## ZnCd3SeS2Te (space group Cm)
hybrid DFT (HSE06) results
mass per unit volume: 5.146 g/cc
nearest-neighbor distance averaged over all atoms: 2.531 Å
lattice parameter a: 15.82 Å
unit cell dimension b: 4.227 Å
unit-cell edge length c: 7.329 Å
angle between the a and c axes of the conventional cell: 117.5 degrees

## Ra2YMoO6 (space group Fm-3m), (001)-plane biaxial strain: +0.75%
hybrid DFT (HSE06) results
calculated band gap Eg: 0.00 eV

## Cs2Li2Cd2Te3Se (space group C2)
hybrid DFT (HSE06) results
formation enthalpy: -1.07 eV atom⁻¹

## CuAlTe2 (space group I-42d), -3% biaxial strain in the (100) plane
DFT (r2SCAN) results
lowest zone-center optical phonon frequency (negative if imaginary): 56.88 cm⁻¹

## GaGeS (space group C2/m)
r2SCAN+rVV10 results
volume per atom: 22.1 Å3/atom

## PbHg4SeTe4 (space group R3m)
DFT (LDA) results
remark: doubtful: it includes the strain energy of another functional's geometry
formation enthalpy: -0.10 eV atom⁻¹

## PdPtS2 (space group I4122)
DFT (LDA) results
formation enthalpy: -0.52 eV atom⁻¹

## ZrSi2C3 (space group P3m1)
DFT (PBEsol) results
volume per atom: 12.2 Å3/atom

## SiC2N4 (space group Pn-3m), pressure: 3 GPa
r2SCAN+D4 results
lowest zone-center optical phonon frequency (negative if imaginary): -150.0 cm⁻¹
average high-frequency dielectric constant: 2.483
long-wavelength index of refraction (isotropic average): 1.576
optical anisotropy Δn (ne − no): 0.000

## SnGe3C2 (space group P3m1), pressure: 5 GPa
DFT (LDA) results
volume per atom: 16.0 Å3/atom

## RbMgAgTe2 (space group I-4m2)
DFT (LDA) results
formation enthalpy: -0.78 eV atom⁻¹

## Mg2ScZrAu2In2 (space group P-4m2)
DFT (r2SCAN) results
volume per atom: 20.0 Å3/atom

## InAl4AsSb4 (space group R3m), in the unit cell of InGa4AsSb4
PET-OMat-S (machine-learned potential) results
remark: without LO-TO splitting
ω_max(Γ): 340 cm⁻¹

## LiIn2BiS2 (space group I-4m2)
DFT (r2SCAN) results
formation enthalpy: -0.68 eV atom⁻¹

## BaY (space group P63/mmc)
PET-MAD-S 1.6 (machine-learned potential) results
formation enthalpy: 0.29 eV atom⁻¹

## TiPtS2Se2 (space group P-3m1)
rVV10 results
lowest zone-center optical phonon frequency (negative if imaginary): 33.61 cm⁻¹

## InAl2PAs2 (space group I-4m2), pressure: 1 GPa
DFT (r2SCAN) results
volume per atom: 23.4 Å3/atom

## Cu2HgGeS2Te2 (space group C2)
DFT (PBEsol) results
average Cu-site bond length (4 nearest neighbors): 2.415 Å

## V3Ag4 (space group P6/mmm)
r2SCAN+SOC results
formation enthalpy: 0.32 eV atom⁻¹

## anti-ThCr2Si2-type La2BiO2, (001)-plane biaxial strain: +0.8%
WC results
mean density of states in a window of roughly ±0.2 eV centred on EF: 0.166 states/eV per atom

## YNi3ZnAl (space group P2/m), in the unit cell of CaNi3ZnAl
DFT (r2SCAN) results
bulk resistivity at room temperature: 15.3 micro-ohm cm

## BaNi3Ga2 (space group P6/mmm)
BEEF-vdW results
mean density of states in a window of roughly ±0.2 eV centred on EF: 0.434 states/eV per atom

## Sc3Sb2Se (space group Immm), under uniaxial strain of -3.6% in the [100] direction
vdW-DF-cx results
mean density of states in a window of roughly ±0.2 eV centred on EF: 0.387 states/eV per atom

## Ca2ThS4 (space group Cmmm), -1.5% uniaxial strain along [001]
DFT (LDA) results
volume per atom: 25.5 Å3/atom

## AuSeCl (space group P-1)
r2SCAN+D3(BJ) results
calculated min. direct gap: 0.859 eV

## aluminum nitride (AlN) (space group Fm-3m), (001)-plane biaxial strain: -0.5%
DFT (r2SCAN) results
volume per atom: 8.2 Å3/atom
expt.: unstrained AlN (P63mc): volume = 10.43 Å³/atom (diffraction)

## InGaSb2 (space group P3m1)
PBEsol0 results
calculated min. direct gap: 0.700 eV
expt.: Ga0.5In0.5Sb (alloy, F-43m): band gap = 0.34 eV

## Al3InAsBi3 (space group Pmm2)
SevenNet-l3i5 (machine-learned potential) results
Voigt–Reuss–Hill shear modulus: 12.13 GPa
Hill-averaged Young's modulus: 33.06 GPa
highest Γ-point phonon frequency of the simulation cell: 271.6 cm⁻¹
mixing energy relative to Al4AsBi3 and In4AsBi3 in the Pmm2 structure: 11.53 meV per atom
Poisson's ratio (Voigt–Reuss–Hill average): 0.363
polycrystalline longitudinal sound velocity: 3.153 km s⁻¹

## CaLaPTe (space group R3m)
DFT (r2SCAN) results
θD^el: 285.7 K

## ScGaN2 (space group R-3m), +1% uniaxial strain along [0001]
PET-OMat-S+D3(BJ) (machine-learned potential) results
volume per atom: 10.5 Å3/atom

## AgPN2 (space group I-42d)
LDA+U results
electron effective mass: 0.53 m_e

## HfNbCr4 (space group F-43m)
RPA@r2SCAN results
formation enthalpy: -0.11 eV atom⁻¹